According to PBE, rhombohedral Al2AsSb (R3m) (+1.6% biaxial strain in the (10-10) plane) has a cell volume per atom of 27 Å^3/atom. At the LDA level, AlIn3O6 (R32) (R3 order with 38% unlike pairs) (remark: doubtful) shows a m_h* (harmonic average over directions) of 3.478 m_e. At the PBEsol level, cadmium thiogallate (CdGa2S4) (-1.5% uniaxial strain along [100]) shows a cell volume per atom of 22 Å^3/atom. As measured, unstrained CdGa2S4 (I-4) has a volume of 22.37 Å³/atom (diffraction). At the PBE level, trigonal GaIn2Sb3 (P3m1) shows a cell volume per atom of 34 Å^3/atom. At the SevenNet-l3i5 (machine-learned potential) level, monoclinic BiCa2O6Ta (P2_1/c) (at 8 GPa) shows a cell volume per atom of 13 Å^3/atom. According to PBE, orthorhombic O6Pb2TiZr (Pmm2) (+1.2% biaxial strain in the (001) plane) has a cell volume per atom of 14 Å^3/atom. According to PBE+D3(BJ), orthorhombic MoSSeTe2W (Pmn2_1) (+1.2% biaxial strain in the (010) plane) has a unit-cell parameter a of 3.388 Å, a cell parameter along the b axis of 13.23 Å, a c of 5.817 Å, a ρ of 8.230 g/cc, an avg. NN distance r_NN of 2.553 Å and a minimum first-shell coordination distance d_min of Mo of 2.414 Å. According to r²SCAN+rVV10, tetragonal CdGeSe2 (P4mm) has an electronic DOS in a window of about ±0.2 eV centered on the Fermi energy of 0.200 states/eV per atom and an average v_F of 4.045 10⁵ m/s. At the r2SCAN level, antifluorite Mg2Sn (Fm-3m) (at 6 GPa) shows a unit-cell parameter a of 6.521 Å, a ρ of 4.008 g/cc, an avg. NN distance r_NN of 2.824 Å, a minimum first-shell coordination distance d_min of Mg of 2.824 Å, a d_max from Mg to its first coordination shell of 2.824 Å and a volume change of -9.867 %. As measured, Mg2Sn (antifluorite, Fm-3m) at ambient pressure has a = 6.765 Å (298 K) and a density of 3.53 g/cm³. According to HSE06@PBE, rhombohedral AsIMg2 (R3m) (+1.5% uniaxial strain along [11-20]) has a computed electronic band gap of 1.4 eV. According to PBE, orthorhombic Cr2NbSi6 (C222) has a cell volume per atom of 13 Å^3/atom. At the PBE+D3(BJ) level, hexagonal HfS2 (P6_3mc) shows a Voigt–Reuss–Hill shear modulus of 24.39 GPa, a VRH Young's modulus of 60.77 GPa, a C11 of 144.2 GPa, a C12 of 28.33 GPa and a C13 of 9.85 GPa.